According to DFT-PBEsol, the (0001) face of GaInO3 in #148 (18.8 Å film) has a calculated band gap of 1.7 eV. As measured, bulk GaInO3 (β-Ga2O3 type, C2/m) has a band gap of 3.3 eV (approximate). At the DFT (LDA) level, the (001) face of MnP-type cobalt monoarsenide (11.7 Å film) shows a calculated band gap of 0.0 eV. Experiment gives bulk CoAs (Pnma) a band gap of 0 eV (a metal, no gap). According to DFT-HSE06, the (101) face of bct carbon in #139 (10.8 Å film, hydrogen-capped) has a calculated band gap of 2.7 eV. Experiment gives bulk C (diamond, Fd-3m) a band gap of 5.5 eV (300 K). According to DFT-HSE06, the (110) surface of TiSnS4 in Imma (5.1 Å film) has a calculated band gap of 1.8 eV. According to vdW-DF-cx, the (110) surface of B2 NiMn in Pm-3m (10.3 Å film) has a calculated band gap of 0.0 eV. Experimentally, bulk NiMn (L1_0, P4/mmm) has a band gap of 0 eV (a metal, no gap). At the HSE06@PBE level, the (11-20) face of MgZnO2 in #156 (4.9 Å film) shows a calculated band gap of 4.0 eV. In the lab, MgZnO2 (alloy, P63mc) shows a band gap of 4.5 eV (film). According to DFT (LDA), the (010) face of ScNbSi2 in #31 (13.9 Å film) (remark: doubtful: the gap is so narrow that the bands may be crossed or inverted) has a calculated band gap of 0.1 eV. According to LAK, cubic perovskite strontium zirconium trioxide has a calculated band gap of 4.1 eV. According to DFT-PBE, a (001) film of In (about 13 Å thick, with Sb for the outermost In) has a calculated band gap of 0.0 eV. According to DFT-PBE, a (110) slab of CdTe (cadmium(II) telluride) (about 9 Å thick, with Se for the outermost Te) has a calculated band gap of 1.1 eV. At the DFT-HSE06 level, a (001) film of ZrO2 (about 8 Å thick, with S for the outermost O) shows a calculated band gap of 2.5 eV. At the DFT-PBEsol level, the (010) surface of SrSnS2 in P21/c (17.5 Å film) shows a calculated band gap of 1.3 eV. At the DFT-HSE06 level, a two-dimensional (2D) nanosheet of SnSSe in #11 (1 layer) shows a calculated band gap of 1.6 eV. Experimentally, SnSSe (alloy, P-3m1) has a band gap of 1.59 eV (nanostructure, diffuse reflectance). At the PBE0@PBE level, MgZn3O4 in P-43m shows a calculated band gap of 3.7 eV. In the lab, MgZn3O4 (alloy, P63mc) shows a band gap of 3.83 eV (film, optical absorption). At the r2SCAN+D3(BJ)-ATM level, a two-dimensional (2D) nanosheet of CuHFCl in #160 (2 layers) shows a calculated band gap of 0.0 eV. According to DFT-PBEsol, the (001) surface of rutile HfO2 in P42/mnm (11.2 Å film) has a calculated band gap of 3.5 eV. Experiment gives bulk HfO2 (amorphous) a band gap of 5.7 eV (electron energy loss spectroscopy).